DFT results

compound & space group & case & theory & remark & result & measured \\
\hline
Ga3NAsSb & Imm2 & - & r²SCAN+SOC & doubtful: it includes the strain energy of another functional's geometry & formation energy per atom -0.06 eV/atom & - \\
β-Sn & No. 141 & - & PBEsol+SOC & - & volume per atom 27.0 Å³ per atom & volume = 27.06 Å³/atom (298 K, diffraction) \\
BrF$_{2}$Rb (11-20) surface & No. 166 & 9.1 Å thick film & HSE06 hybrid DFT & - & average nearest-neighbour interatomic distance 2.158 Å; slab thickness between the outermost nuclei 6.834 Å; shortest interatomic contact 1.956 Å & - \\
Cu$_{3}$Ni$_{3}$S$_{8}$ & No. 166 & - & r2SCAN meta-GGA & - & a-axis lattice constant 6.776 Å; cell parameter along the c axis 16.58 Å & - \\
Al$_{3}$Ca$_{2}$Ir$_{2}$ & No. 12 & neutral iridium antisite on the aluminum site (next to 3 Al and 3 Ir), 28-atom supercell, referenced to the pure elements & optB88-vdW & doubtful: it includes the strain energy of another functional's geometry & E$_{f}$ 1.42 eV & - \\
CoGa$_{2}$Ti & - & (001) thin film, ~9 Å thick, indexed on the ordered crystal's axes, outermost Ga replaced by In & r2SCAN meta-GGA & - & calculated bandgap 0.00 eV & - \\
Cd$_{2}$Te$_{3}$Zn & No. 6 & iodine at the tellurium position (site 5 of 6), 1 out of 12 & HSE06 hybrid DFT & - & calculated max. energy gap near E$_{F}$ 1.483 eV; calculated occupied-unoccupied gap 0.000 eV & - \\
UPb2TeO8 & P21/c, No. 14 & (001) facet, slab thickness = 4.0 Å & HISS & - & EA 2.64 eV & - \\
HfNb$_{2}$Si$_{2}$ (101) surface & No. 127 & 10.8 Å thick film & SG4 & - & density of states N(E) averaged over approximately E$_{F}$ ± 0.2 eV 0.571 states/eV per atom & - \\
AsGa$_{6}$N$_{3}$P$_{2}$ & No. 6 & neutral nitrogen-site vacancy (site 1 of 3), 24-atom supercell & HSE06 hybrid DFT & - & density of states N(E) averaged over approximately E$_{F}$ ± 0.4 eV 0.085 states/eV per atom & - \\
Au$_{3}$Cu (110) surface & No. 47 & 6.1 Å thick film & vdW-DF-cx & - & density of states N(E) averaged over approximately E$_{F}$ ± 0.2 eV 0.355 states/eV per atom & - \\
MgCd2Zn5O8 & Pm & neutral O vacancy (site 3 of 8), 32-atom cell, from the pure elements & SevenNet-0+D3(BJ) (machine-learned potential) & - & E$_{f}$ 2.42 eV & - \\
Mo$_{5}$Ta$_{2}$ (0001) surface & No. 166 & 19.3 Å thick film & r²SCAN+SOC & - & E$_{vac}$ − E$_{F}$ 3.93 eV & - \\
AlAu$_{3}$Ba$_{4}$ & No. 25 & neutral oxygen interstitial defect, 32-atom supercell & DFT (PBEsol) & - & density of states N(E) averaged over approximately E$_{F}$ ± 0.4 eV 0.726 states/eV per atom & - \\
MgMnF4 & C2/c & (001) surface, 5.5 Å film & vdW-DF2 & - & calculated bandgap 1.78 eV & - \\
Bi$_{3}$S$_{2}$SbTe$_{4}$ & No. 6 & ultrathin sheet, 2 ML & r²SCAN+D3(BJ) & doubtful & ionization potential (IP) 4.88 eV & - \\
InGaSTe & P-3m1 & - & r²SCAN+D3(BJ) & - & volume per atom 28.1 Å³ per atom & - \\
Nb$_{3}$Ru$_{3}$V$_{2}$ & No. 38 & - & TPSS & doubtful: it includes the strain energy of another functional's geometry & mixing enthalpy with respect to Cmmm V$_{5}$Ru$_{3}$ and Cmmm Nb$_{5}$Ru$_{3}$ 40.14 meV per atom & - \\
Al$_{4}$CoRh$_{5}$ (110) surface & No. 123 & 8.3 Å thick film & N12 & - & net magnetic moment μ 0.27 μ_B/atom & - \\
La$_{4}$RuZn$_{2}$ & No. 12 & palladium at the ruthenium position, 1 out of 4 & BEEF-vdW & - & density of states N(E) averaged over approximately E$_{F}$ ± 0.4 eV 0.979 states/eV per atom & - \\
Mg$_{14}$ScY & No. 123 & - & DFT (PBEsol) & - & density of states N(E) averaged over approximately E$_{F}$ ± 0.4 eV 0.524 states/eV per atom & - \\
fluorite O$_{2}$Pa (311) surface & - & 8.1 Å thick film & DFT (PBEsol) & - & E$_{vac}$ − E$_{F}$ 2.91 eV & - \\
Te$_{4}$Ti$_{5}$ & No. 87 & - & r²SCAN+SOC & doubtful: it includes the strain energy of another functional's geometry & formation energy per atom -0.77 eV/atom & - \\
ordered CdS$_{0.5}$Se$_{0.5}$ & No. 115 & phosphorus at the selenium position, 1 out of 8 & RS-DDH & doubtful: the k-mesh, or the interpolation on it, may be too coarse & net spin magnetic moment per cell 1 Bohr magnetons; largest local magnetic moment (spin contribution) 0.359 Bohr magnetons & - \\